GGA-PBEsol run on hexagonal Ba2Ag2PBi (P-6m2) finished: formation energy = -0.67 eV per atom
GGA-PBE run on orthorhombic CuFeY (Imma) finished: formation energy = -0.05 eV per atom
r2SCAN+rVV10 run on monoclinic TiHfSi4N8 (Pm) (remark: doubtful: it includes the strain energy of another functional's geometry) finished: formation energy = -1.32 eV per atom
SCAN run on monoclinic Ta6CN5 (P2/m) (remark: doubtful: it includes the strain energy of another functional's geometry) finished: formation energy = -0.88 eV per atom
PET-MAD-S 1.6+D3(BJ) (machine-learned potential) run on Sc5AlN6 (C2/m) finished: formation energy = -2.14 eV per atom
optB88-vdW run on MgHg2S2Se (P3m1) (remark: doubtful: it includes the strain energy of another functional's geometry) finished: formation energy = -0.73 eV per atom
PBEsol+SOC run on trigonal Mo2Nb (P-3m1) (remark: doubtful: it includes the strain energy of another functional's geometry) finished: formation energy = 0.30 eV per atom
PET-MAD-S 1.6 (machine-learned potential) run on trigonal ordered In0.5Ga0.5Sb (P3m1) finished: formation energy = -0.20 eV per atom
GGA-PBE run on orthorhombic Pb4SSeTe2 (Pmm2) finished: formation energy = -0.46 eV per atom
DFT-LDA run on Mo3Ir (Pmm2) (remark: doubtful: it includes the strain energy of another functional's geometry) finished: formation energy = 0.08 eV per atom
rev-vdW-DF2 run on YScAl4N6 (Cm) (remark: doubtful: it includes the strain energy of another functional's geometry) finished: formation energy = -1.64 eV per atom
revTPSS run on alpha-molybdenum monoboride finished: formation energy = -0.59 eV per atom [observed: formation enthalpy -104 kJ/mol (at 298 K)]
PET-MAD-S 1.6+D3(BJ) (machine-learned potential) run on monoclinic BiSb3S2Te4 (Cm) finished: formation energy = -0.22 eV per atom
GGA-PBE run on monoclinic ZnNiS2 (C2/m) (remark: doubtful: it includes the strain energy of another functional's geometry) finished: formation energy = -0.35 eV per atom
r²SCAN run on CoIr3Ni2Si3 (P3m1) finished: formation energy = -0.23 eV per atom
MACE-MPA-0+D3(BJ) (machine-learned potential) run on Mg2N2O7 (C2/m) finished: formation energy = -1.09 eV per atom
r²SCAN run on rhombohedral MoNb (R-3m) finished: formation energy = 0.27 eV per atom
GGA-PBEsol run on rhombohedral HfAl2BaO6 (R32) finished: formation energy = -2.93 eV per atom
SevenNet-0 (machine-learned potential) run on vacancy-ordered double perovskite Rb2SeBr6 finished: formation energy = -1.06 eV per atom
GGA-PBEsol run on trigonal ordered MnTe0.5Se0.5 (P3m1) (remark: doubtful) finished: formation energy = 0.00 eV per atom
SCAN run on hexagonal V2ScN2Br (P-6m2) finished: formation energy = -1.06 eV per atom
MACE-MPA-0 (machine-learned potential) run on Pb2HfSnO6 (Pmm2) finished: formation energy = -2.14 eV per atom
PET-OMat-S (machine-learned potential) run on hexagonal Co2Li9Ca (P6/mmm) finished: formation energy = 0.22 eV per atom
r²SCAN run on rhombohedral RuLaSr2O6 (R-3) (remark: not the ground state) finished: formation energy = -2.63 eV per atom